DFT results

LaRhNiSnSb [Cmme], bismuth incorporated on the antimony sublattice (Bi_Sb), 1 in 6; DFT (r2SCAN); unit cell dimension a: 6.282 Å; lattice parameter b: 6.285 Å; length of lattice vector c: 10.54 Å; mean distance between the dopant and its 5 nearest neighbours: 2.698 Å; change in cell volume per atom: 0.715 %
Zr6FeSi2 [P31m], zinc incorporated on the silicon sublattice (Zn_Si), 1 in 6; hybrid DFT (HSE06); substitutional energy: 1.65 eV
Ta2W4Mo [R-3m], niobium incorporated on the tungsten sublattice (Nb_W) (next to 3 Mo, 4 Ta and 7 W), 1 in 16; DFT (r2SCAN); unit cell dimension a: 4.514 Å; length of lattice vector c: 19.53 Å; mean distance between the dopant and its 14 nearest neighbours: 2.966 Å; change in cell volume per atom: 0.351 %
B20 PdAl, gold incorporated on the palladium sublattice (Au_Pd), 1 in 16; DFT-LDA; N(E) within ~0.4 eV of E_F: 0.216 states/eV per atom
Hf2ZrTiN2 [Amm2], (010)-oriented surface, 11.2 Å film; DFT-LDA; N(E) within ~0.2 eV of E_F: 0.788 states/eV per atom
Mn2CoS3O3 [Cm]; DFT (r2SCAN) (remark: doubtful: the run may have ended in a false, metastable or unconverged electronic or spin state); N(E) within ~0.4 eV of E_F: 0.472 states/eV per atom; spin polarisation near the Fermi level: -17.09 %
GdTi2Ir2 [Fmmm]; hybrid DFT (HSE06); N(E) within ~0.4 eV of E_F: 0.556 states/eV per atom; spin polarisation near the Fermi level: 9.89 %; highest spin moment of any atom: 7.339 Bohr magnetons
Zr4GaSi [P4/mcc]; DFT (PBEsol); B_0: 124 GPa
MgSn5Te6 [C2/m], Ga substituting for Sn (site 2 of 3), 1 in 15; hybrid DFT (HSE06); calculated largest gap near E_F: 0.291 eV; calculated HOMO-LUMO energy gap ΔE_HL: 0.000 eV
Co3NiAl4 [P4/mmm], Mn substituting for Co (site 2 of 2), 1 in 12; DFT (PBEsol); unit cell dimension a: 2.848 Å; length of lattice vector c: 11.25 Å; mean distance between the dopant and its 8 nearest neighbours: 2.437 Å; change in cell volume per atom: 0.258 %
La2PtCuGe4 [Amm2], (010)-oriented surface, 8.7 Å film; DFT (PBEsol); N(E) within ~0.2 eV of E_F: 0.524 states/eV per atom
Ga2Al3P3Sb2 [Imm2], (100)-oriented surface, 8.1 Å film; DFT (PBEsol); ionization energy: 5.25 eV
K3YCl6 [R-3], I substituting for Cl, 1 in 18; DFT-LDA (remark: doubtful: it includes the strain energy of another functional's geometry); substitutional energy: 0.91 eV
Y3Ge2 [P4/mbm]; HISS; calculated band gap: 0.00 eV
LiLa2AuO2Se2 [P-4m2]; MACE-MPA-0 (machine-learned potential); V/N: 19.4 Å³ per atom
Rb3RhF6 [P-1], neutral F vacancy (site 1 of 3), 30-atom cell; DFT (r2SCAN); net μ_spin per cell: 1 Bohr magnetons; highest spin moment of any atom: 0.643 Bohr magnetons
SrAc2S2H4 [I4/mmm]; OFR2; calculated band gap: 1.48 eV
rhombohedral BaTiO3, bromine incorporated on the oxygen sublattice (Br_O), 1 in 21; DFT (PBEsol); calculated largest gap near E_F: 1.916 eV; calculated HOMO-LUMO energy gap ΔE_HL: 0.000 eV [lab value: undoped BaTiO3 (P4mm): band gap = 3.1 eV (powder, diffuse reflectance)]
BaLaZnNbO6 [P1], sulfur incorporated on the oxygen sublattice (S_O) (site 3 of 6), 1 in 24; HISS; calculated largest gap near E_F: 5.067 eV; calculated HOMO-LUMO energy gap ΔE_HL: 5.067 eV
Nb14WPt [Cmmm], neutral carbon interstitial (C_i), 32-atom cell, from the pure elements; hybrid DFT (HSE06) (remark: doubtful: it includes the strain energy of another functional's geometry); E_f: -0.93 eV
H4Mn2P2SO9 [P1], close pair; PBEsol+DMFT (remark: not the ground state); maximum long-time d-shell magnetic moment in the paramagnetic phase: 3.990 Bohr magnetons; maximum instantaneous local moment of a d shell: 4.073 Bohr magnetons
Sc2ZrPd3 [P4/mmm], (110) surface, 9.1 Å film; DFT (r2SCAN); N(E) within ~0.2 eV of E_F: 0.784 states/eV per atom
TaPtSe2Te2 [P-3m1], neutral Se vacancy, 24-atom cell; optB88-vdW; N(E) within ~0.4 eV of E_F: 0.487 states/eV per atom
BaAl4O7 [Pmn21]; HLE17; median energy of optical transitions: 13.07 eV
Cs2SnPbBr6 [P4/m]; DFT (PBEsol); ΔE_mix vs. P4/mbm CsPbBr3 and P4/mbm CsSnBr3: 1.436 meV/atom
PdAl2, slab model of the (110) surface, about 15 Å thick, with Cd for the outermost Al; hybrid DFT (HSE06); calculated band gap: 0.00 eV
Rh4CuAl5 [P4/mmm]; DFT (PBEsol); E_f: -0.92 eV per atom
Ti2W [P-3m1], neutral titanium on the tungsten site (Ti_W), 27-atom cell, Ti-rich; PET-OMAD-S (machine-learned potential); E_f: 0.37 eV
ScPd7Ge2, slab model of the (100) surface, about 8 Å thick (on the ordered crystal's own axes); hybrid DFT (HSE06); E_vac − E_F: 4.56 eV
Ru3PtNi2 [Pmma], (100)-oriented surface, 5.6 Å film; DFT (r2SCAN); N(E) within ~0.2 eV of E_F: 1.508 states/eV per atom
Mg4ZnIn5 [P-1]; DFT (PBEsol); E_f: -0.07 eV per atom
AgAuCu2In8 [I4/mmm]; optB88-vdW; N(E) within ~0.4 eV of E_F: 0.357 states/eV per atom